DFT results

1. wurtzite CdS in P63mc, -1.5% uniaxial strain along [1-100]: HSE06 calculated band gap 2.14 eV [lab value: unstrained CdS (P63mc): band gap = 2.4 eV (bulk)]
2. HfSn<sub>2</sub>S<sub>6</sub> (hafnium tin sulfide) in No. 148: r2SCAN+D3(BJ) calculated band gap 0.96 eV
3. Sr<sub>2</sub>Cu<sub>2</sub>CdO<sub>2</sub>S<sub>2</sub> in No. 139: HISS calculated band gap 1.98 eV
4. Ta<sub>2</sub>O<sub>5</sub> (tantalum oxide) in No. 59, biaxially strained by +1.6% in the (100) plane: DD-r2SCANH calculated band gap 4.84 eV [lab value: unstrained Ta2O5 (phase not stated): band gap = 4.1 eV (approximate value)]
5. patronite VS<sub>4</sub>: evGW@r2SCAN calculated band gap 1.88 eV [lab value: band gap = 1.0 eV (approximate)]
6. Hg<sub>2</sub>CdSTe<sub>2</sub> in No. 8, lattice fixed to that of Hg<sub>2</sub>ZnSTe<sub>2</sub>: HISS+SOC calculated band gap 0.67 eV
7. moganite (SiO<sub>2</sub>), biaxially strained by +1.5% in the (010) plane: optB88-vdW calculated band gap 5.72 eV [lab value: unstrained SiO2 (quartz, P3121): band gap = 9.0 eV (approximate)]
8. Ga<sub>3</sub>BP<sub>4</sub> in No. 25: QSGW calculated band gap 1.77 eV
9. KCaSb in P63/mmc, on the lattice of KSrSb: LDA calculated band gap 0.26 eV
10. PbCdSn<sub>2</sub>Se<sub>4</sub> (lead cadmium tin selenide) in No. 10, biaxially strained by +1.6% in the (001) plane: PBEsol calculated band gap 0.00 eV
11. Ga<sub>4</sub>PAs<sub>2</sub>Bi in No. 38: rev-vdW-DF2 calculated band gap 0.00 eV
12. Ca<sub>3</sub>AlO<sub>4</sub>F in No. 140, lattice fixed to that of Sr<sub>3</sub>AlO<sub>4</sub>F: DD-r2SCANH calculated band gap 6.68 eV
13. Cs<sub>2</sub>TeBr<sub>6</sub> in No. 139: GW (G₀W₀@r2SCAN) calculated band gap 3.69 eV [lab value: Cs2TeBr6 (Fm-3m): optical gap = 2.68 eV (powder, UV-visible absorption)]
14. CuGaI4 in I-4, at 2 GPa: ωB97X calculated band gap 7.22 eV
15. CuAu<sub>2</sub>AsTe<sub>4</sub> in No. 121: optB88-vdW calculated band gap 0.00 eV
16. zinc-blende BP, uniaxial [001] strain of -3.6%, laterally clamped: r2SCANh calculated band gap 1.31 eV [lab value: unstrained BP (F-43m): band gap = 2.0 eV (300 K)]
17. intermetallic Co<sub>2</sub>AuSn<sub>2</sub> in No. 156, at 3 GPa: PBEsol+DMFT calculated band gap 0.00 eV
18. NaYSeTe in I212121: TASK calculated band gap 3.37 eV
19. Sc<sub>2</sub>O<sub>2</sub>S in No. 71: HSE06 calculated band gap 3.84 eV
20. Sn<sub>3</sub>S<sub>2</sub>Te in No. 164: WC calculated band gap 0.00 eV
21. intermetallic YZrSn<sub>4</sub> in No. 216: HSE06 calculated band gap 0.00 eV
22. ordered ZnSe<sub>0.5</sub>Te<sub>0.5</sub> in No. 160: HSE06 calculated band gap 1.53 eV [lab value: ZnSe0.5Te0.5 (alloy, F-43m): band gap = 2.12 eV]
23. intermetallic Ru<sub>2</sub>Ga<sub>3</sub> in No. 139, uniaxial [100] strain of +1.5%, laterally clamped: HISS calculated band gap 0.00 eV
24. Na<sub>2</sub>GeN<sub>2</sub> in No. 139, biaxially strained by +1.5% in the (100) plane: PBEsol+SOC calculated band gap 0.39 eV